{"compound": "CsAg2Bi", "space_group": "Pmmn", "method": "HSE", "DOS near EF (about ±0.4 eV) [states/eV per atom]": 0.109, "shear modulus (VRH average) [GPa]": 8.28, "polycrystalline Young's modulus (Hill) [GPa]": 21.75, "largest normal-mode wavenumber at the simulation cell's Brillouin-zone center [cm⁻¹]": 152.1, "Poisson's ratio (Voigt–Reuss–Hill average)": 0.314, "longitudinal acoustic velocity (polycrystalline average) [km s⁻¹]": 2.155}
{"compound": "CaNbSbO6", "space_group": "Cm, No. 8", "method": "r²SCAN", "formation enthalpy [eV atom⁻¹]": -2.51}
{"compound": "gamma-TiAl", "method": "GGA-PBEsol", "bulk modulus B [GPa]": 121, "experiment": "TiAl (γ, P4/mmm): bulk modulus = 111 GPa"}
{"compound": "HgMgSe2", "space_group": "Pmc21, No. 26", "system": "+3.6% biaxial strain in the (001) plane, other dimensions held", "method": "PET-OMAD-S+D3(BJ) (machine-learned potential)", "lowest zone-centre optic mode frequency (negative when imaginary) [cm⁻¹]": 18.42}
{"compound": "CaSe2", "space_group": "C2/c", "method": "GGA-PBEsol", "average volume per atom [Å^3/atom]": 24.8}
{"compound": "WAgPtNi", "space_group": "I-4m2, No. 119", "system": "on the lattice of WRhPtNi", "method": "r²SCAN", "avg. NN distance rNN [Å]": 2.682, "mean distance between the silver site and the 12 closest atoms [Å]": 2.686}
{"compound": "MoF5", "space_group": "C2/c", "method": "BEEF-vdW", "highest spin magnetic moment among all atomic sites [μB]": 0.835}
{"compound": "Ba2Mg3Ag", "space_group": "R-3m, No. 166", "method": "rVV10", "remark": "doubtful: it includes the strain energy of another functional's geometry", "formation enthalpy [eV atom⁻¹]": -0.13}
{"compound": "Sr2Bi2O7", "space_group": "Imma, No. 74", "system": "-1.6% uniaxial strain along [001]", "method": "HSE", "maximum first-shell bond length around oxygen [Å]": 2.132, "mean strain normal to the load axis [%]": 0.396}
{"compound": "Ti6Nb3NiPd2", "space_group": "Cmmm, No. 65", "method": "DFT-LDA", "remark": "doubtful: it includes the strain energy of another functional's geometry", "mixing enthalpy with respect to P4/mmm Ti2NbPd and P4/mmm Ti2NbNi [meV atom⁻¹]": 7.677}
{"compound": "ZnAlSbTe", "space_group": "R3m, No. 160", "method": "PET-OMAD-S+D3(BJ) (machine-learned potential)", "shear modulus (VRH average) [GPa]": 26.48, "polycrystalline Young's modulus (Hill) [GPa]": 68.30, "elastic tensor component C11 [GPa]": 94.55, "elastic tensor component C12 [GPa]": 36.53, "elastic tensor component C13 [GPa]": 30.49, "elastic tensor component C33 [GPa]": 103.4}
{"compound": "Zr4V2CN5", "space_group": "P3m1, No. 156", "method": "GGA-PBEsol", "remark": "doubtful", "phonon contribution to the basal-plane electrical resistivity at room temperature [μΩ·cm]": 98.06, "phonon contribution to the c-axis resistivity at room temperature [μΩ·cm]": 79.21, "dimensionless electron–phonon coupling λel-ph": 0.363, "electronic MFP λe (T = 300 K) [nm]": 3.071}
{"compound": "AgPS", "space_group": "Pnma, No. 62", "system": "-1.2% biaxial strain in the (001) plane", "method": "HSE", "average volume per atom [Å^3/atom]": 20.8}
{"compound": "BaAg2SiTe2SSe", "space_group": "Cm", "method": "r²SCAN", "mean shortest distance from S to any other atom [Å]": 2.114, "mean shortest distance from Te to any other atom [Å]": 2.525}
{"compound": "HfAgCu", "space_group": "I4mm, No. 107", "method": "GGA-PBEsol", "ρ0λ averaged over transport directions [10⁻¹⁶ Ω m²]": 19.11, "basal-plane ρλ [10⁻¹⁶ Ω m²]": 14.78, "ρ0λ along c [10⁻¹⁶ Ω m²]": 46.09, "Poisson's ratio (Voigt–Reuss–Hill average)": 0.400}
{"compound": "BaMgZrSe4", "space_group": "P4/nbm, No. 125", "system": "+2.4% biaxial strain in the (001) plane, other dimensions held", "method": "GGA-PBEsol", "static k value": 8.7}
{"compound": "Hf4GaSi", "space_group": "I422, No. 97", "method": "DFT-LDA", "remark": "doubtful: it includes the strain energy of another functional's geometry", "formation enthalpy [eV atom⁻¹]": -0.60}
{"compound": "Ta2V4C3", "space_group": "P3m1, No. 156", "system": "on the lattice of Ta2Nb4C3", "method": "r²SCAN", "avg. NN distance rNN [Å]": 2.139, "mean distance between the vanadium site and the 3 closest atoms [Å]": 2.113}
{"compound": "CsGaH4", "space_group": "F-43m", "method": "GAM", "lowest zone-centre optic mode frequency (negative when imaginary) [cm⁻¹]": -54.46, "average electronic part of the relative permittivity": 2.504, "long-wavelength index of refraction (isotropic average)": 1.582, "extraordinary minus ordinary refractive index": 0.000}
{"compound": "Al6As5N", "space_group": "P31m, No. 157", "method": "r²SCAN", "average electron effective mass [m_0]": 0.17}
{"compound": "VSe", "space_group": "P63/mmc", "system": "-1.6% biaxial strain in the (0001) plane", "method": "MACE-MPA-0 (machine-learned potential)", "remark": "not the ground state", "average volume per atom [Å^3/atom]": 17.7, "experiment": "unstrained VSe (P63/mmc): volume = 16.59 Å³/atom (diffraction)"}
{"compound": "tetragonal perovskite SrRuO3", "space_group": "I4/mcm, No. 140", "system": "+1% biaxial strain in the (110) plane, other dimensions held", "method": "r²SCAN", "DOS near EF (about ±0.2 eV) [states/eV per atom]": 0.266, "spin polarization ratio near the Fermi energy [%]": -85.62, "highest spin magnetic moment among all atomic sites [μB]": 1.256, "elastic strain energy [meV atom⁻¹]": 3.433, "mean in-plane stress (negative in compression) [GPa]": 4.378, "experiment": "unstrained SrRuO3 (Pnma): ordered moment = 1.4 μB (for Ru, neutron powder diffraction)"}
{"compound": "ZrTiRh", "space_group": "P4/nmm, No. 129", "method": "PET-OMat-S (machine-learned potential)", "elastic tensor component C44 [GPa]": 63.06, "Poisson's ratio (Voigt–Reuss–Hill average)": 0.342, "longitudinal acoustic velocity (polycrystalline average) [km s⁻¹]": 5.216, "vt (polycrystal) [km s⁻¹]": 2.555, "θD from the mean sound velocity [K]": 329.2}
{"compound": "CaLiIn5", "space_group": "P4/mmm, No. 123", "method": "MS1", "DOS near EF (about ±0.2 eV) [states/eV per atom]": 0.459}